PET-MAD-S 1.6 (machine-learned potential) predicts that CsCl-type FeSi ((111) in-plane biaxial strain of +1%) has a strain-induced change in total energy of 3.095 meV per atom and an average in-plane stress (σxx + σyy)/2 (tensile > 0) of 4.819 GPa. PBE0 gives LaMoSbO6 (P312) a calculated VBM–CBM gap of 2.40 eV. HSE06 predicts that tetragonal La2Bi2In2O (No. 139) has an average volume per atom of 29.5 Å3/atom. HSE06 gives monoclinic YNbO4 ((010) in-plane biaxial strain of -1.5%) an average volume per atom of 12.0 Å3/atom. Measurements on unstrained YNbO4 (C2/c) find a volume of 12.22 Å³/atom (diffraction). HSE06 predicts that monoclinic In3GaP2Sb2 (No. 6) has a density of states N(E) averaged over approximately EF ± 0.2 eV of 0.040 states/eV per atom. PET-OMat-S (machine-learned potential) predicts that Sr2NiCuP2 (P-6m2) has a formation energy of -0.84 eV per atom. rSCAN predicts that rhombohedral ordered Hf0.75Ti0.25O2 (No. 166) has a mh* (harmonic average over directions) of 0.750 m_e. r²SCAN+D3(BJ) predicts that coronene (C24H12) (at 3 GPa) has a first-shell C bond distance (max.) of 1.416 angstrom and a relative volume variation of -13.03 %. r2SCAN predicts that tetragonal CaWMnP2 (No. 119) (under uniaxial strain of +1% in the [100] direction) (remark: doubtful) has an average volume per atom of 17.9 Å3/atom. PBEsol predicts that rhombohedral Pt6In8Si (No. 148) has a density of states N(E) averaged over approximately EF ± 0.4 eV of 0.256 states/eV per atom. GW (G0W0 from r²SCAN) gives orthorhombic Mo2VReTe8 (No. 44) a calculated Eg^dir of 1.086 eV. PET-OMat-S+D3(BJ) (machine-learned potential) predicts that orthorhombic CaCl2 (Pnnm) has an average volume per atom of 27.3 Å3/atom. Measurements on CaCl2 (Pnnm) find a volume of 28.09 Å³/atom (diffraction). PET-OMAD-S (machine-learned potential) predicts that hexagonal Ta4ZnTlC2 (No. 187) (remark: without LO-TO splitting) has a highest Γ-point phonon frequency of 685 cm^-1. GAM predicts that HfZr2SiO8 (Pmmn) (remark: doubtful: it includes the strain energy of another functional's geometry) has a formation energy of -2.71 eV per atom. PBEsol predicts that hexagonal Ba2AuCuP2 (No. 187) (at 6 GPa) has an average volume per atom of 22.0 Å3/atom. LDA predicts that orthorhombic PbSn2Se3 (No. 71) has an average volume per atom of 26.1 Å3/atom. evGW@r²SCAN predicts that GaPO4 (P6222) has a calculated Eg^dir of 9.044 eV. In experiments on GaPO4 (P3121), the band gap is 7.1 eV. MEAM (force field) gives tetragonal Ti7Ni (No. 139) (remark: doubtful: it relaxed to a cell whose proportions differ from the given one's by over 8%) an arithmetic mean of the Voigt and Reuss shear moduli of 84.82 GPa, a Hill-averaged Young's modulus of 185.4 GPa, an elastic stiffness c11 of 465.1 GPa, an elastic stiffness c12 of -4.20 GPa, an elastic stiffness c13 of -63.66 GPa and an elastic stiffness c33 of 152.1 GPa. PET-OMat-S (machine-learned potential) gives Sc2OsNi (P4/mmm) an elastic stiffness c44 of 47.92 GPa, a Poisson's ratio (Hill) of 0.306, a longitudinal sound speed in the polycrystalline material of 4.810 km s⁻¹, a transverse elastic wave velocity in the polycrystal of 2.544 km s⁻¹ and an elastic Debye temperature θD of 333.5 K. r2SCAN predicts that monoclinic Mg4Zr4CuPd7 (No. 8) has a mean bond length between the Cu site and its 11 nearest neighbours of 2.796 angstrom. MS-PBEl gives Fe2AlB2 (Cmmm) an average volume per atom of 9.1 Å3/atom. Measurements on it find a volume of 9.28 Å³/atom (diffraction). HLE17 gives orthorhombic TaMoSi (No. 62) a calculated VBM–CBM gap of 0.00 eV. HSE12 predicts that trigonal GaAl3N2P2 (No. 156) has a calculated VBM–CBM gap of 0.36 eV. PBEsol gives monoclinic TiWNiAl5 (No. 3) (under uniaxial strain of +1.5% in the [010] direction) a density of states N(E) averaged over approximately EF ± 0.2 eV of 0.617 states/eV per atom, a strain-induced change in total energy of 2.729 meV per atom and a uniaxial normal stress (compression negative) of 4.092 GPa. PET-OMAD-S (machine-learned potential) gives cubic SrPtPb (No. 198) ((001) in-plane biaxial strain of +3%) a strain-induced change in total energy of 11.19 meV per atom and an average in-plane stress (σxx + σyy)/2 (tensile > 0) of 1.896 GPa. r2SCAN gives orthorhombic La2Pt3Ag3 (No. 38) a density of states N(E) averaged over approximately EF ± 0.2 eV of 0.458 states/eV per atom. rev-vdW-DF2 gives orthorhombic GeO (No. 64) a mh* (harmonic average over directions) of 1.168 m_e. HSE06 gives Ni3Mo2Al (P4/mmm) a density of states N(E) averaged over approximately EF ± 0.2 eV of 0.650 states/eV per atom, an arithmetic mean of the Voigt and Reuss shear moduli of 95.32 GPa, a Hill-averaged Young's modulus of 251.4 GPa, an elastic stiffness c11 of 359.5 GPa, an elastic stiffness c12 of 160.3 GPa and an elastic stiffness c13 of 189.3 GPa. r²SCAN+D3(BJ) gives C16H8Se3 (P212121) an average electron effective mass of 3.08 m_e. LDA gives trigonal MnIr3Al2 (No. 164) (90-degree spiral spin configuration) a largest local magnetic moment (spin contribution) of 3.369 μB. r²SCAN+rVV10 gives trigonal Hf4ZrS8Te2 (No. 156) a formation energy of -1.69 eV per atom. PBEsol predicts that rhombohedral Cr2Se3 (R-3) (-2% biaxial strain in the (0001) plane) has a calculated VBM–CBM gap of 0.00 eV.